When LaCuSi (P63/mmc) is measured, the volume is 21.41 Å³/atom (diffraction). Calculations on LaCuSi (P-6m2) with r²SCAN yield a cell volume per atom of 21.4 Å³ per atom.
Experiment gives TaGe2 (C40, P6222) a band gap of 0 eV (a metal, no gap). Calculations on TaGe2 (I4/mcm) with sX-LDA yield a calculated bandgap of 0.00 eV.
Calculations on BaSrAgAuO4 (P-1) with r²SCAN (remark: doubtful) yield a directionally averaged hole effective mass (harmonic mean) of 1.597 m_e.
With PBEsol, we obtain for La3Y2LuSb3As3 (Cm) a cell volume per atom of 28.2 Å³ per atom.
With HSE06, we obtain for Ta4WMoAg2 (Amm2) (in the unit cell of Ta4WMoRu2) a calculated bandgap of 0.00 eV.
Calculations on ZrInSe (P4/nmm) with PBEsol yield a formation energy from the elements of -0.81 eV/atom.
Experiment gives ZnTe (sphalerite, F-43m) a band gap of 2.2 eV. With RS-DDH, we obtain for ZnTe (P63mc) a calculated E_g (direct) of 2.087 eV.
With HISS, we obtain for ScLaPt2Al2 (P-3m1) (P = 8 GPa) (remark: without LO-TO splitting) a highest optical phonon frequency at Γ of 359 1/cm.
With PET-OMat-S (machine-learned potential), we obtain for Cd3Mg2SeTe4 (R3m) a Hill-averaged shear modulus G_H of 12.13 GPa, a Young's modulus (Voigt–Reuss–Hill average) of 32.67 GPa, an elastic tensor component C11 of 55.24 GPa, an elastic tensor component C12 of 27.18 GPa, an elastic tensor component C13 of 23.60 GPa and an elastic tensor component C33 of 61.42 GPa.
With GW (G₀W₀@r²SCAN), we obtain for Y2Ga2AlN5 (R-3m) a calculated E_g (direct) of 2.318 eV.
With MS1, we obtain for Cr3C (Immm) a formation energy from the elements of 0.36 eV/atom.
Calculations on PbLaS2F (P4/nmm) with optPBE-vdW (remark: without LO-TO splitting) yield a highest optical phonon frequency at Γ of 352 1/cm.
With PET-MAD-S 1.6 (machine-learned potential), we obtain for CuAgGa4As2S4 (C222) a transverse sound velocity v_t of the polycrystalline aggregate of 2.505 km s⁻¹ and a θ_D from the mean sound velocity of 301.6 K.
With r²SCAN, we obtain for Ni3Co2Cu (P-3m1) (on the lattice of Ti3Co2Cu) a wavenumber of the lowest-lying optical phonon at the Brillouin zone centre (negative if imaginary) of 82.10 1/cm.
With r²SCAN, we obtain for PNO (I212121) (biaxially strained by -3% in the (010) plane, cell otherwise fixed) a strain energy of 16.20 meV atom⁻¹ and a mean in-plane stress σ_∥ (positive = tensile) of -6.678 GPa.
With MACE-MPA-0 (machine-learned potential), we obtain for Cs2Rb2TlBr5 (C2) a bulk modulus of 11 GPa.